Computed values

PBE predicts that Cu2GaAlSe4 (space group I-4) (+3% uniaxial strain along [100], other dimensions held) has a hole mass (harmonic mean over directions) of 0.180 m_e.
r2SCAN predicts that HfZrAlN3 (space group P3m1) (on the lattice of HfZrCrN3) has a mean distance to the nearest neighbour of 2.156 Å and a mean distance from the Al site to its 6 nearest neighbours of 2.123 Å.
PBEsol predicts that PtZnAl2 (space group P-3m1) has a lattice constant a of 3.970 Å, a lattice constant c of 5.069 Å, a density of 7.546 g/cm³ and a mean distance to the nearest neighbour of 2.532 Å.
PBE predicts that InGa3Al2N6 (space group P3m1) (+1.5% biaxial strain in the (0001) plane) has a volume of 12.3 Å³/atom.
r2SCAN predicts that LaMnRuSi2 (space group I-4m2) (-1.5% uniaxial strain along [100]) has a density of states within about 0.2 eV of the Fermi level of 0.307 states/eV per atom, a spin polarisation near the Fermi level of 32.24 % and a largest spin moment on one atom of 3.104 μB.
LDA gives CdTe2 (space group Pa-3) (remark: doubtful: the gap is so narrow that the bands may be inverted) a hole mass (harmonic mean over directions) of 0.259 m_e.
PBE predicts that In3Ga3As5Sb (space group Pm) has an energy of formation of -0.23 eV/atom.
PBE gives a 2D sheet of WTe2 a work function of 4.43 eV.
MACE-MPA-0 (machine-learned potential) gives Ta4Co7Cu (space group C2/m) a shear modulus (Hill average) of 75.79 GPa, a Young's modulus (Hill average) of 205.0 GPa, a Poisson's ratio (Hill average) of 0.352, a longitudinal speed of sound in a polycrystal of 5.061 km/s, a transverse speed of sound in a polycrystal of 2.418 km/s and an elastic Debye temperature of 346.0 K.
rev-vdW-DF2 gives PbSi4CGe4 (space group R3m) a lattice constant a of 3.567 Å, a lattice constant c of 56.86 Å, a density of 4.947 g/cm³ and a mean distance to the nearest neighbour of 2.308 Å.
PBEsol gives WGe2 (space group I4/mmm) (on the lattice of WSi2) (remark: without LO-TO splitting) a top optical phonon of 326 cm-1.
PBE predicts that perovskite KTaO3 (-1% biaxial strain in the (001) plane) has a volume of 12.9 Å³/atom. When unstrained KTaO3 (Pm-3m) is measured, the volume is 12.69 Å³/atom (298 K, diffraction).
SevenNet-l3i5 (machine-learned potential) predicts that Ta2NbWMo2 (space group Cmm2) (+1% biaxial strain in the (100) plane, other dimensions held) has an energy relative to the unstrained cell of 5.276 meV/atom and a mean in-plane stress, positive in tension of 4.830 GPa.
PET-MAD-S 1.6 (machine-learned potential) gives Ag5CuGe2 (space group Pm) (remark: without LO-TO splitting) a top optical phonon of 171 cm-1.
PBEsol predicts that γ-LiAlO2 has a shear modulus (Hill average) of 49.77 GPa, a Young's modulus (Hill average) of 127.2 GPa, an elastic constant C11 of 134.8 GPa, an elastic constant C12 of 71.23 GPa and an elastic constant C13 of 70.36 GPa.
PBEsol gives In3PAsBi (space group Imm2) an energy of formation of -0.06 eV/atom.
PBE gives AgCuPtSn (space group F-43m) a volume of 16.8 Å³/atom.
r2SCAN predicts that BeZnSTe (space group Cm) (-0.8% biaxial strain in the (001) plane) (remark: doubtful) has a hole mass (harmonic mean over directions) of 0.338 m_e.
PBE gives CoNi3Si8 (space group C2/m) (+2% uniaxial strain along [010]) a volume of 13.4 Å³/atom.
PBEsol gives Sr2GaTaO6 (space group I4/m) (-2% uniaxial strain along [001]) an energy relative to the unstrained cell of 3.545 meV/atom and a uniaxial stress, positive in tension of -4.642 GPa.
PBEsol gives NbCo2Pt (space group P4/mmm) (+1% uniaxial strain along [110]) a density of states within about 0.2 eV of the Fermi level of 0.548 states/eV per atom, a mean Fermi velocity of 3.050 10⁵ m/s, a spin polarisation near the Fermi level of -34.67 %, a largest spin moment on one atom of 0.448 μB, an energy relative to the unstrained cell of 1.430 meV/atom and a uniaxial stress, positive in tension of 3.656 GPa.
PBE gives Mn2FeCuSb2 (space group R3m) an energy of formation of 0.06 eV/atom.
PBEsol predicts that HfTiO4 (space group P21) has a lattice constant a of 4.945 Å, a lattice constant b of 5.034 Å, a lattice constant c of 5.113 Å, a density of 7.682 g/cm³, a mean distance to the nearest neighbour of 1.984 Å and a β of the conventional cell of 99.51 °. In the lab, HfTiO4 (Pbcn) shows a density of 7.21 g/cm³.
PET-OMat-S (machine-learned potential) gives TaNb5As3P3 (space group Cm) a lowest optical phonon at the zone centre (negative if imaginary) of 105.7 cm⁻¹.
revPBE predicts that ordered Ta0.4Nb0.6C (space group Immm) (+1.5% uniaxial strain along [100]) has a density of states within about 0.2 eV of the Fermi level of 0.361 states/eV per atom, an energy relative to the unstrained cell of 3.947 meV/atom and a uniaxial stress, positive in tension of 7.041 GPa.
MACE-MPA-0 (machine-learned potential) predicts that Nb2Zr2TiN5 (space group R-3m) has a bulk modulus of 284 GPa.
SevenNet-l3i5 (machine-learned potential) predicts that chalcopyrite AgInSe2 has a volume of 29.0 Å³/atom. In experiments on it, the volume is 27.00 Å³/atom (diffraction).
PET-OMat-S (machine-learned potential) gives ordered Cd0.5Hg0.5Te (space group R3m) an energy of formation of -0.31 eV/atom.
PBE gives ordered In0.75Ga0.25Sb (space group P-43m) a shear modulus (Hill average) of 20.03 GPa, a Young's modulus (Hill average) of 51.19 GPa, an elastic constant C11 of 56.92 GPa, an elastic constant C12 of 29.07 GPa, an elastic constant C44 of 25.56 GPa and a Poisson's ratio (Hill average) of 0.278.
optB88-vdW gives Li8ZrO6 (space group R-3) (+3.6% shear strain between [11-20] and [1-100]) a calculated band gap of 5.01 eV.
r2SCAN predicts that Co4NiIrCu2 (space group P2/m) has a calculated band gap of 0.00 eV.
PBE+D3(BJ) gives ordered NbWSe3.5Te0.5 (space group P3m1) a density of states within about 0.4 eV of the Fermi level of 0.406 states/eV per atom.